Computed values

Cs4Ag5O10 in P2/m; r²SCAN; formation enthalpy -0.61 eV/atom
Ni$_{9}$Ga in P4/m; PBE; mass density 8.92 g/cm3; decomposition energy ΔE$_{d}$ (compound minus competing phases) 14 meV/atom; cohesive energy per atom 4.64 eV/atom; density of states at the Fermi level 1.60 per eV per atom
Rb$_{2}$SbCl$_{6}$ in P4/mmm; HSE06; calculated energy band gap 0.17 eV
Heusler LiNi$_{2}$Ge; r²SCAN; magnetization M 0.00 Bohr magnetons per atom
cubic dicalcium stannide in Fm$\bar{3}$m, temperature: 300, doping: 20; a constant relaxation time in r²SCAN with spin-orbit coupling; n-type Seebeck coefficient S (CRTA, n = 10²⁰ cm⁻³, T = 300 K) -118 μV/K; Seebeck coefficient at room temperature and a hole concentration of 10²⁰ cm⁻³ in the constant relaxation time approximation 314 μV/K
H2O in P42nm; r²SCAN+rVV10; volume per atom 6.1 A^3/atom; vs experiment: H2O (R-3): volume = 8.32 Å³/atom (diffraction)
barium thorium oxide (BaThO$_{3}$) in Imma; r²SCAN; formation enthalpy -3.62 eV/atom
TiRuAs in Pnma; r²SCAN; magnetization M 0.00 Bohr magnetons per atom